{"formula": "SiO2", "sg": "C2221", "case": "(110) surface, 4.3 Å film", "experiment": "bulk SiO2 (P42/mnm): optical gap 8.75 eV (single crystal, 290 K, optical absorption threshold)", "xc": "DFT-PBEsol", "computed lowest direct bandgap [eV]": 5.531}
{"formula": "In4TeSeS2", "sg": "Pm", "case": "two-dimensional crystal, 2 layers", "xc": "HSE06@PBE", "computed lowest direct bandgap [eV]": 1.807}
{"formula": "Ga2AlSb3", "sg": "P3m1", "case": "(11-20) surface, 8.8 Å film", "xc": "HSE06@PBE", "computed lowest direct bandgap [eV]": 1.512}
{"formula": "Zn4S3Se (11-20)", "sg": "P3m1", "case": "3.8 Å film", "xc": "HSE06@PBE", "computed lowest direct bandgap [eV]": 4.221}
{"formula": "PbTe (lead monotelluride)", "case": "(010)-oriented film, about 8 Å thick, with Se for the outermost Te", "xc": "HSEsol", "computed lowest direct bandgap [eV]": 0.913}
{"formula": "Ge2SeTe", "sg": "Pmc21", "case": "two-dimensional crystal, 3 layers", "xc": "optB88-vdW", "remark": "doubtful: the cells may differ in a second way, such as a distortion that only some of them made, so their differences needn't come from the stated change", "computed lowest direct bandgap [eV]": 0.461}
{"formula": "CuCaP", "sg": "P63/mmc", "xc": "DFT-r2SCAN", "remark": "doubtful: the gap is so narrow that the bands may be crossed or inverted", "computed lowest direct bandgap [eV]": 1.022}
{"formula": "Si3GeSn2", "sg": "I-4m2", "case": "(100) surface, 8.3 Å film, hydrogen-capped", "xc": "PBE0@PBE", "computed lowest direct bandgap [eV]": 2.149}
{"formula": "Al2PAs", "sg": "Pmn21", "xc": "HSEsol", "computed lowest direct bandgap [eV]": 1.994}
{"formula": "NaYbS2", "sg": "R-3m", "case": "(11-20) surface, 7.8 Å film", "xc": "HSEsol", "remark": "4f levels left out", "computed lowest direct bandgap [eV]": 3.551}
{"formula": "GaInPAs (11-20)", "sg": "R3m", "case": "4.1 Å film", "xc": "HSE06@PBE", "computed lowest direct bandgap [eV]": 2.548}
{"formula": "Al4GeO8", "sg": "C2/m", "xc": "AM05", "computed lowest direct bandgap [eV]": 3.597}
{"formula": "GeSiO4 (110)", "sg": "C2221", "case": "5.0 Å film", "xc": "DFT-PBEsol", "computed lowest direct bandgap [eV]": 4.374}
{"formula": "AlBNP (11-20)", "sg": "P3m1", "case": "11.1 Å film", "xc": "HSE06@PBE", "computed lowest direct bandgap [eV]": 2.271}
{"formula": "HfGeO4", "sg": "I41/a", "case": "(101) surface, 8.8 Å film", "xc": "HSE06@PBE", "computed lowest direct bandgap [eV]": 5.204}
{"formula": "AlInSb2 (11-20)", "sg": "R3m", "case": "9.0 Å film", "xc": "DFT (LDA)", "computed lowest direct bandgap [eV]": 0.991}